{"formula": "NiAl2", "case": "(001) film, about 12 Å thick ({001} on the underlying tetragonal axes)", "xc": "DFT (r2SCAN)", "WF [eV]": 4.12}
{"formula": "Ti₂NbN₃(001) slab", "sg": "I4/mmm", "case": "12.8 Å film", "xc": "DFT (PBEsol)", "WF [eV]": 3.27}
{"formula": "ZrTi₃Te₄P₂", "case": "neutral Vac_Ti (site 2 of 3) in a sheet, 20-atom cell", "xc": "DFT (LDA)", "WF [eV]": 5.19}
{"formula": "Sn4As3", "sg": "R-3m", "case": "(10-11) surface, 7.2 Å film", "xc": "DFT (r2SCAN)", "WF [eV]": 4.46}
{"formula": "NbV", "case": "slab model of the (100) surface, about 8 Å thick, with Ta for the outermost V", "xc": "DFT (PBE)", "remark": "doubtful", "WF [eV]": 3.93}
{"formula": "Ta₂PdSe₆", "sg": "C2/m", "case": "freestanding sheet, 2 layers", "xc": "DFT (LDA)", "WF [eV]": 5.39}
{"formula": "Td-tungsten telluride", "case": "freestanding sheet, 1 layer", "measured": "WTe2 (Pmn21): work function = 4.9 eV ((001) face, laser ARPES)", "xc": "DFT (PBE)", "WF [eV]": 4.26}
{"formula": "CuSnO₂", "sg": "P4mm", "case": "freestanding sheet, 1 layer", "xc": "optB86b-vdW", "remark": "doubtful", "WF [eV]": 5.36}
{"formula": "ZrV₂N₃(101̄0) slab", "sg": "P3̄m1", "case": "5.2 Å film", "xc": "DFT (r2SCAN)", "WF [eV]": 4.57}
{"formula": "scandium monoselenide (ScSe)", "case": "slab model of the (110) surface, about 12 Å thick", "xc": "DFT (PBEsol)", "WF [eV]": 2.98}
{"formula": "HfSeTe", "sg": "P3m1", "case": "freestanding sheet, 3 layers", "xc": "SCAN", "remark": "doubtful", "WF [eV]": 4.93}
{"formula": "elemental silver (Ag)", "case": "slab model of the (0001) surface, about 14 Å thick", "xc": "DFT (PBE)", "WF [eV]": 4.42}
{"formula": "rock-salt TiN", "sg": "Fm-3m", "case": "(110) surface, 6.0 Å film", "measured": "TiN (Fm-3m): work function = 4.6 eV", "xc": "DFT (LDA)", "WF [eV]": 3.34}
{"formula": "FeNiGe2", "sg": "Pmn21", "case": "(010) surface, 16.4 Å film", "xc": "DFT (PBE)", "remark": "doubtful", "WF [eV]": 4.74}
{"formula": "Fe2CoNi", "sg": "Cmcm", "case": "(001) surface, 4.0 Å film", "xc": "DFT (PBEsol)", "WF [eV]": 4.91}
{"formula": "MgZrRuIn(110) slab", "sg": "P4mm", "case": "11.6 Å film", "xc": "DFT (PBEsol)", "WF [eV]": 4.14}
{"formula": "CuAuSn", "case": "slab model of the (001) surface, about 13 Å thick ({001} on the underlying tetragonal axes), with In for the outermost Sn", "xc": "DFT (r2SCAN)", "WF [eV]": 4.30}
{"formula": "SnSiS₂Te₂", "case": "freestanding sheet", "xc": "vdW-DF-C09", "remark": "doubtful", "WF [eV]": 4.71}
{"formula": "Cu₂As(001) slab", "sg": "P4/nmm", "case": "17.8 Å film", "xc": "DFT (LDA)", "WF [eV]": 5.05}
{"formula": "zirconium disilicide (ZrSi₂)", "sg": "Fddd", "case": "(110)-oriented surface, 4.4 Å film", "measured": "ZrSi2 (Cmcm): work function = 3.95 eV", "xc": "DFT (PBE)", "WF [eV]": 3.56}
{"formula": "CoZn(101̄0) slab", "sg": "P6₃/mmc", "case": "9.0 Å film", "xc": "WC", "WF [eV]": 4.36}
{"formula": "TlBi₂(112̄0) slab", "sg": "P6/mmm", "case": "14.4 Å film", "xc": "DFT (PBE)", "WF [eV]": 3.86}
{"formula": "NiFe", "case": "slab model of the (101) surface, about 8 Å thick", "xc": "DFT (PBE)", "WF [eV]": 4.86}
{"formula": "TaSiC2", "sg": "P63mc", "case": "(10-10) surface, 11.1 Å film", "xc": "DFT (PBEsol)", "WF [eV]": 3.81}
{"formula": "Ti₂GaSi(010) slab", "sg": "Pmc2₁", "case": "15.3 Å film", "xc": "DFT (PBEsol)", "WF [eV]": 4.29}
{"formula": "FeTi2S4", "sg": "C2/m", "case": "(110) surface, 9.5 Å film", "xc": "DFT (r2SCAN)", "remark": "doubtful", "WF [eV]": 4.76}
{"formula": "Al₄AsSb₃(010) slab", "sg": "Cm", "case": "6.4 Å film", "xc": "DFT (LDA)", "remark": "doubtful", "WF [eV]": 5.14}
{"formula": "Ti₂Sn(112̄0) slab", "sg": "P6₃/mmc", "case": "9.4 Å film", "xc": "DFT (PBEsol)", "WF [eV]": 4.35}
{"formula": "orthorhombic nickel monogermanide(001) slab", "case": "11.5 Å film", "xc": "DFT (PBE)", "WF [eV]": 4.43}
{"formula": "tantalum metal (Ta)", "case": "slab model of the (110) surface, about 14 Å thick", "xc": "DFT (PBE)", "WF [eV]": 4.74}
{"formula": "CoCuAl(110) slab", "sg": "F4̄3m", "case": "5.8 Å film", "xc": "DFT (LDA)", "WF [eV]": 4.89}
{"formula": "Sn₃SeTe₂(010) slab", "sg": "C2/m", "case": "19.7 Å film", "xc": "DFT (LDA)", "remark": "doubtful", "WF [eV]": 4.51}